Calculations on Zr₃SeS₅ [R3, rhombohedral] with HSE06+D3(BJ) yield an average volume per atom of 21.8 Å³/atom. With LDA, we obtain for Ag₂Au [I4/mmm, tetragonal] an average volume per atom of 16.4 Å³/atom. With PBEsol, we obtain for CdZn3Se4 [R3m] (at 3 GPa) an average volume per atom of 22.7 Å³/atom. With HSE06+D3(BJ), we obtain for LaSe2Cl2 [C2/m] an average volume per atom of 28.2 Å³/atom. Experimentally, MoGe2 (Pnma) has a volume of 15.65 Å³/atom (diffraction). With HISS, we obtain for β-molybdenum digermanide an average volume per atom of 14.6 Å³/atom. Calculations on Nb₂Pd₃Pt₃ [C222, orthorhombic] with PBEsol yield an average volume per atom of 15.2 Å³/atom. Calculations on ZnO [P63mc] (+0.5% biaxial strain in the (11-20) plane) with r2SCAN yield an average volume per atom of 11.8 Å³/atom. With rVV10, we obtain for AuCdI₃ [C2/m, monoclinic] an average volume per atom of 35.7 Å³/atom. Measurements on AlN (P63mc) find a volume of 10.43 Å³/atom (diffraction). With HSE06, we obtain for zinc-blende aluminum nitride an average volume per atom of 10.4 Å³/atom. Calculations on Sr2NbO4 [I4/mmm] (at 10 GPa) with HISS yield an average volume per atom of 13.5 Å³/atom. With HSE06, we obtain for Mg2AsP3 [C2] an average volume per atom of 22.1 Å³/atom. Calculations on NbWCN [Amm2] with HSE06 yield an average volume per atom of 10.5 Å³/atom. With r2SCAN, we obtain for MoPd3 [P63/mmc] an average volume per atom of 14.9 Å³/atom. With vdW-DF3-opt1, we obtain for MgSrF₂ [R3̄m, rhombohedral] an average volume per atom of 18.6 Å³/atom. With r2SCAN, we obtain for Cu₂SnSSe₂ [Cmc2₁, orthorhombic] an average volume per atom of 22.2 Å³/atom. Calculations on MgCd₃S₂Te₂ [Amm2, orthorhombic] with r2SCAN yield an average volume per atom of 29.5 Å³/atom.